PbSnSeS (Pmc2₁) was studied in HSE06, where its calculated bandgap energy equals 1.38 eV.
Within r2SCAN, rock-salt titanium(III) nitride is found to have an atomic volume of 9.5 Å3/atom. As measured, TiN (Fm-3m) has a volume of 9.51 Å³/atom (diffraction).